Computed values

Ge4SiC3 [P3m1] | DFT-PBEsol | a 3.429 angstrom | unit-cell parameter c 11.61 angstrom | calculated density 4.983 g cm⁻³ | mean NN distance 2.045 angstrom
trigonal S2Se4Sn3 [P3m1] | r2SCAN+D3(BJ) | a 3.771 angstrom | unit-cell parameter c 18.39 angstrom | calculated density 5.398 g cm⁻³ | mean NN distance 2.656 angstrom
InGaO3 [Cm] | DFT-PBEsol | a 12.52 angstrom | unit-cell edge length b 3.230 angstrom | unit-cell parameter c 6.026 angstrom | calculated density 6.417 g cm⁻³ | mean NN distance 1.944 angstrom | angle β between the conventional lattice vectors a and c 98.96 degrees
trigonal MoN2Ti [P-3m1], at p = 7.5 GPa | DFT-PBEsol | a 2.810 angstrom | unit-cell parameter c 5.501 angstrom | calculated density 7.583 g cm⁻³ | mean NN distance 2.113 angstrom | mean distance d_avg of the 6 nearest atoms from the Ti site 2.098 angstrom
Sr2HfSnO6 [P4/mmm] | DFT-PBEsol | a 4.089 angstrom | unit-cell parameter c 8.121 angstrom | calculated density 6.950 g cm⁻³ | mean NN distance 2.202 angstrom
Sc2InN3 [P-3m1], +1% uniaxial strain along [0001] | DFT (r2SCAN) | a 3.226 angstrom | unit-cell parameter c 7.899 angstrom | calculated density 5.754 g cm⁻³ | mean NN distance 2.265 angstrom | minimum first-shell distance around Sc 2.248 angstrom | maximum distance from Sc to its first-shell neighbors 2.276 angstrom
Ba3B2As4 [P212121], at 2 GPa | DFT-PBEsol | a 4.627 angstrom | unit-cell edge length b 13.27 angstrom | unit-cell parameter c 16.59 angstrom | calculated density 4.781 g cm⁻³ | mean NN distance 2.278 angstrom | minimum first-shell distance around B 1.856 angstrom
orthorhombic Pt7Si4 [Imm2], at p = 8 GPa | DFT-PBEsol | a 3.715 angstrom | unit-cell edge length b 11.80 angstrom | unit-cell parameter c 7.053 angstrom | calculated density 15.87 g cm⁻³ | mean NN distance 2.403 angstrom | minimum first-shell distance around Si 2.338 angstrom
Hf5N5O2 [C2/m], -1.5% uniaxial strain along [010] | DFT (r2SCAN) | a 10.38 angstrom | unit-cell edge length b 3.005 angstrom | unit-cell parameter c 9.092 angstrom | calculated density 12.09 g cm⁻³ | mean NN distance 2.154 angstrom | minimum first-shell distance around Hf 2.106 angstrom
tetragonal AlBiLaO6Sc [I-4] | DFT-PBEsol | a 5.481 angstrom | unit-cell parameter c 7.849 angstrom | calculated density 7.266 g cm⁻³ | mean NN distance 2.025 angstrom
ZnBi [Pbca], +1.6% biaxial strain in the (001) plane | DFT-PBEsol | a 6.482 angstrom | unit-cell edge length b 8.071 angstrom | unit-cell parameter c 8.171 angstrom | calculated density 8.526 g cm⁻³ | mean NN distance 2.696 angstrom | minimum first-shell distance around Bi 2.742 angstrom
monoclinic ordered Si1.5Ge1.5N4 [Pm] | DFT-PBE | a 7.867 angstrom | unit-cell edge length b 3.014 angstrom | unit-cell parameter c 7.896 angstrom | calculated density 4.230 g cm⁻³ | mean NN distance 1.771 angstrom | angle β between the conventional lattice vectors a and c 119.7 degrees
K2CoTiO4 [Pmm2], at 8 GPa | DFT-PBEsol | a 2.913 angstrom | unit-cell edge length b 4.418 angstrom | unit-cell parameter c 6.882 angstrom | calculated density 4.669 g cm⁻³ | mean NN distance 2.042 angstrom | minimum first-shell distance around K 2.379 angstrom
orthorhombic Hf2O8TiZr [Pmm2], ε_biax = +1% in the (001) plane | DFT-PBE | a 4.011 angstrom | unit-cell edge length b 6.431 angstrom | unit-cell parameter c 9.370 angstrom | calculated density 4.288 g cm⁻³ | mean NN distance 1.946 angstrom | minimum first-shell distance around Zr 1.967 angstrom
α-MoSi2 [I4/mmm], -1.2% uniaxial deformation along [001] | DFT-PBE | a 3.224 angstrom | unit-cell parameter c 7.780 angstrom | calculated density 6.247 g cm⁻³ | mean NN distance 2.581 angstrom | minimum first-shell distance around Mo 2.605 angstrom | maximum distance from Mo to its first-shell neighbors 2.617 angstrom [measured: unstrained MoSi2 (I4/mmm): a = 3.202 Å; unstrained MoSi2 (tetragonal, I4/mmm): density = 6.24 g/cm³ (theoretical density)]
trigonal Bi2CaMg2 [P-3m1], +3% uniaxial deformation along [0001] | DFT (r2SCAN) | a 4.722 angstrom | unit-cell parameter c 7.937 angstrom | calculated density 5.490 g cm⁻³ | mean NN distance 2.999 angstrom | minimum first-shell distance around Ca 3.351 angstrom | maximum distance from Ca to its first-shell neighbors 3.351 angstrom [measured: unstrained Bi2CaMg2 (Al2CaSi2 type, P-3m1): density = 5.8 g/cm³ (direct density measurement); unstrained Bi2CaMg2 (CaAl2Si2 type, trigonal, P-3m1): a = 4.733, c = 7.678 Å (300 K, neutron powder diffraction)]